Simulation summary

Within GGA-PBE, monoclinic CuNdSe$_2$ (space group P2$_1$/c, no. 14) is found to have a volume of 22.8 Å³/atom. In experiments on it, the volume is 22.06 Å³/atom (diffraction). Within r2SCAN+rVV10, CsAl(CN2)2 (space group I4/mcm) is found to have a volume of 17.9 Å³/atom. Within vdW-DF-cx, AgInP2Se6 (space group R3) is found to have a volume of 23.8 Å³/atom. When AgInP2Se6 (P-31c) is measured, the volume is 24.26 Å³/atom (diffraction). Within r2SCAN+U, MnPd3O4 (space group P-43n) is found to have a volume of 11.7 Å³/atom.